| crystal | space group | case | theory | remark | result | measured |
|---|---|---|---|---|---|---|
| Cs4BiSbO5 | Cm | - | HSE06 | - | mass per unit volume 4.996 g/cm3; mean nearest-neighbor separation 2.353 Å; lattice parameter a 10.88 Å; b lattice parameter 7.049 Å; lattice constant c 8.269 Å; lattice parameter β (conventional cell) 98.81 deg | - |
| TaMo3 | P4/mmm | neutral molybdenum vacancy defect (site 4 of 4), 32-atom supercell | r2SCAN | - | maximum host-atom displacement Δr_max 0.057 Å | - |
| Ru7Ge2Si5 | P4/mmm | aluminum replacing silicon (site 2 of 3), dopant: Al, 10% | r2SCAN | - | lattice parameter a 2.938 Å; lattice constant c 20.67 Å; average of the 8 shortest interatomic distances from the doping site 2.560 Å; relative change in volume per atom 0.115 % | - |
| 3C-SrIrO3 | - | (100)-oriented surface, 11.2 Å thick layer | PBEsol | - | calculated E_g 0.00 eV | bulk SrIrO3 (Pnma): band gap 0 eV (a metal, no gap) |
| Ga3NP2 | Imm2 | (010)-oriented surface, 5.5 Å thick layer | HSEsol | - | VBM depth below vacuum 6.08 eV | - |
| RuNiGaAl | Pmmm | Sn substituting for Al, 12.5% Sn | AM05 | - | DOS near E_F (about ±0.4 eV) 0.374 states/eV per atom | - |
| CaLa2SnO6 | R-3 | tantalum replacing tin, site fraction 1/4 | BEEF-vdW | - | total magnetization of the cell 0.999 Bohr magnetons; highest spin moment of any atom 0.436 Bohr magnetons | - |
| AuCuNi3Sn2 | P1 | neutral Sn-on-Au antisite, 35-atom cell, from the pure elements | HSE06 | doubtful: it includes the strain energy of another functional's geometry | defect formation energy -0.61 eV | - |